Computed values

Task: estimate the PBE result for ordered SnSe0.5Te0.5 in R-3m, rhombohedral (+4.5% [1-100] uniaxial strain, lateral dimensions fixed).
Answer: computed band gap Eg 0.00 eV

Q: What does GW (G0W0@PBE) give for Al3P2As in P3m1, trigonal (+2.25% [11-20]/[1-100] shear strain)?
A: The computed band gap Eg is 1.89 eV.

Task: estimate the r2SCAN result for CoNi2Al3 in P4/mmm, tetragonal (+1% biaxial strain parallel to (001)).
Answer: computed band gap Eg 0.00 eV

Q: What does rSCAN give for FeCoNi2 in F-43m, cubic?
A: The computed band gap Eg is 0.00 eV.

Q: What does HSE06 give for Hf3Bi in P63/mmc, hexagonal?
A: The computed band gap Eg is 0.00 eV.

Q: What does HSE06@PBE give for sodium magnesium fluoride in Pm-3m, cubic?
A: The computed band gap Eg is 8.31 eV.

Task: estimate the PBE0@PBE result for M-yttrium tantalate in C2/c, monoclinic.
Answer: computed band gap Eg 6.63 eV
Measurements on YTaO4 (C2/c) find a band gap of 5.0 eV (transmittance).

Task: estimate the r2SCAN0 result for AlBiFe2O6 in R3.
Answer: computed band gap Eg 3.94 eV

Q: What does GW (G0W0@LDA) give for WMoS4 in P-6m2 (+1.5% biaxial strain in the (0001) plane)?
A: The computed band gap Eg is 1.17 eV.
Experiment gives unstrained WMoS4 (alloy, P63/mmc) a band gap of 1.4 eV (photoluminescence at ambient conditions).

Task: estimate the PBE0 result for wurtzite cadmium telluride in P63mc, hexagonal (initial structure: wurtzite).
Answer: computed band gap Eg 2.15 eV
Experiment gives CdTe (P63mc) a band gap of 1.47 eV (film, UV-Vis absorption).

Task: estimate the r2SCAN result for MoPt in P-6m2, hexagonal (in the MoRu lattice).
Answer: computed band gap Eg 0.00 eV

Task: estimate the BLYP result for ordered InAs0.5Sb0.5 in P-4m2, tetragonal (at 4.5 GPa).
Answer: computed band gap Eg 0.00 eV
In experiments on InAs0.5Sb0.5 (alloy, zinc blende, F-43m), the band gap is 0.11 eV (film, 5 K, magneto-infrared transmission).

Task: estimate the AM05 result for MgZn2O3 in P3m1, trigonal (P3m1 ordering, 17% unlike pairs).
Answer: computed band gap Eg 1.40 eV
In experiments on MgZn2O3 (alloy, P63mc), the band gap is 3.99 eV (film, optical transmission).

Q: What does PBE0@PBE give for Sn3SiO8 in Pmmm (Pmmm order with 0% unlike pairs)?
A: The computed band gap Eg is 3.30 eV.

Task: estimate the PBEsol result for Ge2Bi2Te5 in Cm (-1.6% biaxial strain in the (001) plane) (remark: doubtful: the k-points may have missed a band edge, or a crossing of bands).
Answer: computed band gap Eg 0.25 eV

Task: estimate the PBEsol+D3(BJ) result for K2CuLaCl6 in Fm-3m.
Answer: computed band gap Eg 2.43 eV

Q: What does HSE06@PBE give for ordered Ge0.5Si0.5O2 in P2, monoclinic (in the SnSiO4 lattice)?
A: The computed band gap Eg is 5.62 eV.

Q: What does PBEsol+D3 give for In2GaP3 in Imm2, orthorhombic (+1.6% [010] uniaxial strain, lateral dimensions fixed)?
A: The computed band gap Eg is 0.76 eV.

Task: estimate the PBE0@PBE result for a nanosheet of BiGaSeTe2.
Answer: computed band gap Eg 2.26 eV

Q: What does PW91 give for HgZnSiS4 in I-4, tetragonal?
A: The computed band gap Eg is 1.69 eV.

Task: estimate the HSE06@PBE result for GeSi7 in I-42m.
Answer: computed band gap Eg 1.06 eV

Q: What does HSE06@PBE give for ZrSi2O6 in C222, orthorhombic?
A: The computed band gap Eg is 6.78 eV.

Task: estimate the rev-vdW-DF2 result for ScGe2SbTe5 in P3m1, trigonal (-0.5% biaxial strain parallel to (0001)).
Answer: computed band gap Eg 0.39 eV

Task: estimate the PBE result for PtCu2 in I4/mmm, tetragonal.
Answer: computed band gap Eg 0.00 eV

Q: What does r2SCAN give for CrF2 in P21/c (+2.25% uniaxial strain along [100]) (remark: doubtful)?
A: The computed band gap Eg is 1.27 eV.

Task: estimate the r2SCANh result for ordered Sn0.5Si0.5O2 in Cmmm, orthorhombic.
Answer: computed band gap Eg 3.42 eV

Q: What does PBE0@PBE give for Ge5SiN8 in R-3m?
A: The computed band gap Eg is 4.11 eV.

Q: What does r2SCAN+rVV10 give for GeSi11 in C2?
A: The computed band gap Eg is 0.73 eV.

Task: estimate the HSE06 result for a nanosheet of Bi2Sb4Se3Te6 (biaxial in-plane strain ε = +1%).
Answer: computed band gap Eg 0.98 eV

Task: estimate the LDA (VWN) result for LuRu5 in P6/mmm, hexagonal.
Answer: computed band gap Eg 0.00 eV

Q: What does HSE06+D3(BJ) give for Na4SeSO8 in F222, orthorhombic (-3.6% [100] uniaxial strain, lateral dimensions fixed)?
A: The computed band gap Eg is 6.08 eV.

Q: What does PBE give for ordered Tl3Si0.5Ge0.5F7 in Cmmm, orthorhombic (+1.2% biaxial strain parallel to (100))?
A: The computed band gap Eg is 3.49 eV.